crystal, space group, system, method, remark, result, observed
GaAl7As8, No. 38, "Hg-on-Al substitution (site 4 of 4), 1 in every 21 substituted", r2SCAN, doubtful, ΔE_sub 2.30 eV, -
Ni2CuAl (110), No. 47, 8.2 Å thick film, PBEsol, -, density of states N(E) averaged over approximately E_F ± 0.2 eV 0.443 states/eV per atom, -
PdAu2Sn2Sb2, No. 12, -, PET-OMat-S (machine-learned potential), without LO-TO splitting, highest phonon wavenumber at q = 0 (without LO–TO splitting) 159 cm^-1, -
Hf2Zr3N5, I4/mmm, "(001) surface, 11.3 Å film", HSE06, -, density of states N(E) averaged over approximately E_F ± 0.2 eV 0.279 states/eV per atom, -
InGaS3, No. 169, "Ru-on-In substitution, 1 in every 6 substituted", MACE-MPA-0 (machine-learned potential), -, ΔE_sub 1.78 eV, -
GeSi3C3Sn, Amm2, "N substituting for C (4-fold site), 1 in 12", PBEsol, -, density of states N(E) averaged over approximately E_F ± 0.4 eV 0.089 states/eV per atom, -
HfNi2Si2, No. 139, "As-on-Si substitution, 1 in every 18 substituted", HSE06, -, ΔE_sub 0.36 eV, -
Ag2CdSiS4 (100), No. 121, 8.3 Å thick film, PET-MAD-S 1.6 (machine-learned potential), -, surface energy 0.80 J m-2, -
Sc2SbTe (110), No. 123, 14.5 Å thick film, r2SCAN+SOC, doubtful: it includes the strain energy of another functional's geometry, surface energy 0.46 J m-2, -
BaCaBiBr, No. 166, "neutral missing Bi atom, 32-atom simulation cell, with respect to the elemental phases", PET-OMat-S (machine-learned potential), -, E_form 3.24 eV, -
MoPd6Al, No. 123, "Sn-on-Al substitution, 1 in every 4 substituted", PBEsol, doubtful, M_tot per cell 2.395 Bohr magnetons, -
FrTl2F7, No. 65, "neutral missing Tl atom, 30-site supercell", HLE16, -, M_tot per cell 2.995 Bohr magnetons; highest spin magnetic moment among all atomic sites 0.632 Bohr magnetons, -
HoVO4, I41/amd, -, r2SCAN, "doubtful: the run may have ended in a false, metastable or unconverged electronic or spin state", computed bandgap energy 0.64 eV, band gap 3.79 eV (optical absorption)
MgIn2Po4, I-42m, -, PBEsol, -, bulk modulus K 27 GPa, -
Ba2ZrTiO6, Fm-3m, "V substituting for Ti, 1 in 4", BEEF-vdW, -, M_tot per cell 0.998 Bohr magnetons; highest spin magnetic moment among all atomic sites 0.905 Bohr magnetons, -
ScZrCoSi2, No. 12, "neutral Co antisite on the Zr site, 30-site supercell", r2SCAN, -, "avg. 1NN radial relaxation around the defect (+ outward, − inward) -0.020 Å; maximum displacement of a host atom from its unrelaxed position 0.104 Å", -
TiMnRhGe (110), No. 216, 10.5 Å thick film, PBEsol, -, E_vac − E_F 4.48 eV, -
Cs2Rb2OBr2, I4/mmm, -, PBEsol, -, Rb4OBr2–Cs4OBr2 mixing energy (I4/mmm endmembers as reference) -28.45 meV/atom, -
BaTiV2O8, No. 164, "Br-on-O substitution (1-fold site), 1 in every 24 substituted", M08-SO, doubtful, computed width of the largest electronic gap close to E_F 5.859 eV, -
TaW3S6Se2, No. 25, "Cl-on-Se substitution, 1 in every 4 substituted", HSE06+D3(BJ), doubtful: it includes the strain energy of another functional's geometry, ΔE_sub -0.64 eV, -
Ti2FeIr, No. 225, -, r2SCAN, -, unit-cell parameter a 6.107 Å, -
BaCa2Br6 (11-20), No. 162, 11.0 Å thick film, HSEsol, -, conduction band minimum below the vacuum level 2.37 eV, -
Mg2CdZn4O7, No. 160, "neutral Mg antisite on the Zn site (site 1 of 4), 42-atom simulation cell, with respect to the elemental phases", MACE-MPA-0 (machine-learned potential), -, E_form -2.45 eV, -
Ca2Ir2Ga, Immm, "(100) surface, 4.0 Å film", PET-OMAD-S (machine-learned potential), -, surface energy 1.22 J m-2, -